DFT results

Pb2InBr5 [I4/mcm] by DD-RSH-CAM with spin-orbit coupling -> computed difference between the lowest direct and fundamental band gaps (E_dir − Eg) in DD-RSH-CAM 0.07 eV
LiSrBi [Pnma] by hybrid DFT (HSE06) -> computed direct band gap 1.07 eV
CrPS [P213] by DFT-PBE -> maximum on-site magnetic moment 2.67 μ_B, magnetic polarization J 0.72 T, E(lowest non-FM order) − E(FM) 79 meV per magnetic atom
Pd4Pt3Cu4 [C2/m] by DFT (r2SCAN) -> εd of occupied Cu states -2.17 eV
AuScF6 [Cmcm] by r²SCAN+rVV10 -> calculated density 4.81 g cm⁻³, decomposition energy (negative if stable) 44 meV/atom, crystal binding energy relative to isolated atoms 4.34 eV atom⁻¹
Zr3Ti2Cu3H [P63/mcm] by DFT (r2SCAN) -> net magnetization 0.00 μ_B/atom
double perovskite Cs2CuInBr6 by hybrid DFT (HSE06) -> computed direct band gap 0.41 eV
Fe2Se3 [C2/m] by DFT (r2SCAN) -> mean atomic volume 25.6 Å³ per atom
La5Sb3As [P63/mcm] by DFT (LDA) -> mean atomic volume 28.7 Å³ per atom
LuCuO2 [R-3m] by DFT (r2SCAN) -> optical dielectric constant calculated with r2SCAN 4.79
Ti2CuAlB6 [Pmmm], no spin by DFT (r2SCAN) -> formation enthalpy -0.59 eV atom⁻¹
LiMgFeF6 [Cmm2] by r²SCAN+U -> maximum on-site magnetic moment 4.09 μ_B, magnetic polarization J 0.00 T, E(lowest non-FM order) − E(FM) -3 meV per magnetic atom
SrCaCu [Pnma] by DFT-PBE -> calculated density 3.18 g cm⁻³, decomposition energy (negative if stable) 65 meV/atom, crystal binding energy relative to isolated atoms 2.39 eV atom⁻¹, DOS at the Fermi level 0.68 per eV per atom
BaYCuS3 [Cmcm] by r²SCAN+rVV10 -> calculated density 4.69 g cm⁻³, decomposition energy (negative if stable) -62 meV/atom, crystal binding energy relative to isolated atoms 5.33 eV atom⁻¹
cinnabar (HgS) [P3221] by r²SCAN+rVV10 -> net magnetization 0.00 μ_B/atom
Ag2BaSiS4 [I-42m] by hybrid DFT (HSE06) -> computed band gap Eg 2.01 eV [observed: band gap 2.32 eV (powder, diffuse reflectance)]